Calculated properties

formula  symmetry  system  functional  remark  result  expt.
ZnHF  Pmn2₁  -  LAK  -  onset of strong absorption (10 per μm) 4.012 eV; reflectance at 589 nm 10.92 %; refractive index at 589 nm 1.987; extinction coefficient at 589 nm 0.000; refractive index at 193 nm 1.734; extinction coefficient at 193 nm 0.684  -
Zr₃GeO₈  I4̄2m  -0.8% uniaxial strain parallel to [001]  r2SCAN  -  volume 11.0 Å³ per atom  unstrained Zr3GeO8 (I-42m): volume 10.91 Å³/atom (diffraction)
CoAuCuBi₃  P3̄m1  -2.4% (112̄0) biaxial strain  r2SCAN  -  volume 21.4 Å³ per atom  -
Ta3NbRu2  Pm  -  HISS  -  theoretical band gap 0.00 eV  -
Mn₂Fe₃Co₅  P4/mmm  at a pressure of 6 GPa  PBEsol  -  density of states within about 0.2 eV of the Fermi level 1.361 states/eV per atom; spin polarisation near the Fermi level 28.01 %; largest spin moment on one atom 1.950 μB  -
W₂SO₅  P4mm  +3.6% [001]/[110] shear strain  HSE12  -  theoretical smallest direct gap 2.208 eV  -
HfZr₆N₇  R3̄m  at a pressure of 6 GPa  r2SCAN  -  lattice constant a 3.209 Å; lattice constant c 55.26 Å; density 8.329 g/cm³; mean distance to the nearest neighbour 2.264 Å; shortest distance from Hf to its first shell of neighbours 2.233 Å; longest distance from Hf to its first shell of neighbours 2.233 Å  -
MgBeZn₄S₆  Cm  -  HSE06  -  electron effective mass 0.24 electron masses  -
InGaWO₆  P3̄1c  -  vdW-DF-cx  doubtful  hole mass (harmonic mean over directions) 2.009 m_e  -
USb₂  P4/nmm  +1.5% strain along [100], no Poisson relaxation  SevenNet-0 (machine-learned potential)  -  energy relative to the unstrained cell 1.931 meV/atom; uniaxial stress, positive in tension 1.508 GPa  -
Ga₅B₂N₅P₂  R3m  -  SevenNet-l3i5 (machine-learned potential)  doubtful: it includes the strain energy of another functional's geometry  formation energy 0.10 eV per atom  -
Ca₄CuO₅  I4/m  -  LDA  -  magnetic moment 0.00 μB per atom  -
FeCoPt₂  P4/mmm  constrained to the MoCoPt₂ lattice  LDA  -  magnetic moment 1.36 μB per atom  -
Cd₆SnS₃Se₄  Cm  +1% (001) biaxial strain  PET-OMAD-S (machine-learned potential)  -  energy relative to the unstrained cell 1.451 meV/atom; mean in-plane stress, positive in tension 1.059 GPa  -
Y2AuPd3  P4mm  -  HSE12  doubtful  density of states within about 0.2 eV of the Fermi level 0.281 states/eV per atom  -
SiS  Cmc2₁  -  TM  doubtful: the gap is so narrow that the bands may be crossed or inverted  theoretical band gap 0.13 eV  -
V₂Sn₂S₃Se₅  P3m1  ferromagnetic order  rev-vdW-DF2  -  magnetic moment 0.18 μB per atom  -
TaRuCo  P63/mmc  -  r2SCAN  -  volume 13.6 Å³ per atom  -
CrRh₂Te₄  C2/m  -  BEEF-vdW  -  density of states within about 0.2 eV of the Fermi level 0.628 states/eV per atom; spin polarisation near the Fermi level 0.66 %; largest spin moment on one atom 2.955 μB  -
ZrBi₂  Pnma  -  PBEsol  -  volume 25.9 Å³ per atom  -
MgSc2Fe  P4/mmm  -2% biaxial strain in the (001) plane  SevenNet-0 (machine-learned potential)  -  energy relative to the unstrained cell 4.816 meV/atom; mean in-plane stress, positive in tension -1.933 GPa  -
KNaBeGeF₆  R3  -  r2SCAN  -  volume 15.9 Å³ per atom  -
AlSCl  R3m  -  DD-r²SCANH  -  theoretical smallest direct gap 6.506 eV; median energy of the optical transitions 10.67 eV  -
Ag2CdSiSSe3  Cm  -  PBEsol  -  hole mass (harmonic mean over directions) 0.658 m_e; shear modulus (Hill average) 16.05 GPa; Young's modulus (Hill average) 44.12 GPa; Poisson's ratio (Hill average) 0.375; longitudinal speed of sound in a polycrystal 3.852 km/s  -